Task: estimate the G0W0 from r2SCAN result for copper diphosphide (CuP2) [P2_1/c] (on the r2SCAN structure).
Answer: computed band-gap energy 1.44 eV
Measurements on it find a band gap of 1.55 eV (optical absorption edge at room temperature).

Task: estimate the G0W0 from PBE result for ThOTe [P4/nmm] (on the r2SCAN structure) (remark: it relaxed far from the starting structure).
Answer: computed band-gap energy 1.69 eV
Measurements on ThOTe (P4/nmm) find an optical gap of 1.45 eV (at an unstated temperature, by optical absorption, on a single crystal).